Au₄AgSn (1 0 0) (space group No. 12), 9.6 Å thin film; HSE06; calculated bandgap energy 0.00 eV
GdCuO₂, (112̄0) thin film, thickness: approx. 7 Å, indexing: ordered cell, substitution: Ga for outermost Gd; HSE06; largest single-site spin moment (m_max) 6.935 μ_B
Hf2VPtSe6Te2 (space group Pm); rev-vdW-DF2; DOS near EF (about ±0.4 eV) 0.410 states/eV per atom; spin polarisation near the Fermi level 54.38 %; largest single-site spin moment (m_max) 1.389 μ_B; mixing energy relative to HfPtSe₃Te and HfVSe₃Te in the Pm structure 9.456 meV/atom
chalcopyrite ZnGeP₂; optB88-vdW; atomic volume 20.8 Å³/atom [expt.: volume 20.05 Å³/atom (diffraction)]
Pd3Al (space group P4/mbm); r²SCAN (remark: doubtful); DOS near EF (about ±0.4 eV) 0.511 states/eV per atom
Ti₇Bi (space group No. 139), Sc substituting for Ti (Sc(Ti)) (next to 4 Bi and 8 Ti), substituted fraction x = 1/28; HSE06 (remark: doubtful: it includes the strain energy of another functional's geometry); substitution energy -0.33 eV
Sr₂Pd₄AuGa₃ (space group No. 115), neutral Pd-site vacancy (V(Pd)) (site 1 of 3), 30-atom host supercell, chemical potentials taken from the elemental phases; MACE-MPA-0 (machine-learned potential); E_form 1.30 eV
Hf₃Rh₂CuGaAl₂ (0 1 0) (space group No. 38), 12.4 Å thin film; r2SCAN+SOC; DOS near EF (about ±0.2 eV) 0.522 states/eV per atom
Fe₇Co (112̄0) (space group No. 187), 4.9 Å thin film; r²SCAN (remark: doubtful); E_surf 3.93 J/m2
L12 Pd₃Sn, Cr substituting for Sn (Cr(Sn)), substituted fraction x = 1/8; r²SCAN; substitution energy 1.64 eV
Cs₂LiFeCl₆, (110) thin film, roughly 14 angstroms thick; HISS (remark: not the ground state); electron affinity 4.84 eV
LaPdGa₂Si (1 0 0) (space group No. 44), 12.5 Å thin film; HSE06; work function Φ 3.96 eV
PtSSe (space group No. 6); HSE06+D3; calculated bandgap energy 0.68 eV
fergusonite YVO₄, W substituting for Y (W(Y)), substituted fraction x = 1/4; r²SCAN; substitution energy 7.58 eV
CrPd₆Zn (space group No. 47), Ni substituting for Pd (Ni(Pd)) (next to 2 Cr, 8 Pd and 2 Zn), substituted fraction x = 1/24; MACE-MPA-0 (machine-learned potential); substitution energy 0.27 eV
Al₅P₄Sb (space group No. 44); r²SCAN; effective mass of electrons 0.33 m_e
CoPtCu (space group P4mm), (110) surface, 3.8 Å film; r2SCAN+rVV10 (remark: doubtful: it includes the strain energy of another functional's geometry); E_surf 2.34 J/m2
Si₈CGe₇ (space group No. 8), neutral Ge on the Si site (Ge(Si)) (site 3 of 6), 32-atom host supercell, chemical potentials taken from the elemental phases; SCAN (remark: doubtful: it includes the strain energy of another functional's geometry); E_form 0.09 eV
TiCuAl₄ (space group No. 139), Li substituting for Cu (Li(Cu)), substituted fraction x = 1/4; r²SCAN; DOS near EF (about ±0.4 eV) 0.760 states/eV per atom
CoNi3Cu3 (space group R3m), (11-20) surface, 4.9 Å film; GGA-PBEsol; average nearest-neighbor distance ⟨dNN⟩ 2.382 angstrom; film thickness (nucleus to nucleus) 3.656 angstrom; smallest interatomic separation 2.320 angstrom
C49 TiSi₂, neutral Ti-site vacancy (V(Ti)), supercell of 30 atoms; GGA-PBEsol; DOS near EF (about ±0.4 eV) 0.287 states/eV per atom
Ta₂Nb₂W₇Mo (space group No. 156); AM05; DOS near EF (about ±0.4 eV) 0.486 states/eV per atom
ZrTi₂Sn₂S₁₀ (space group No. 156), neutral Zr on the Ti site (Zr(Ti)) (site 2 of 2), 45-atom host supercell, chemical potentials taken from the elemental phases; r2SCAN+D3(BJ); E_form -1.07 eV
CuSn₂S₄ (space group No. 227), neutral S on the Cu site (S(Cu)), 28-atom host supercell, chemical potentials taken from the elemental phases; LDA (remark: doubtful: it includes the strain energy of another functional's geometry); E_form 1.39 eV